First-principles data

As measured, BaNb2O6 (P21/c) has a volume of 13.86 Å³/atom (diffraction). We ran MACE-MPA-0+D3(BJ) (machine-learned potential) on monoclinic barium metaniobate in C2/m and found that its volume is 16.0 Å³/atom.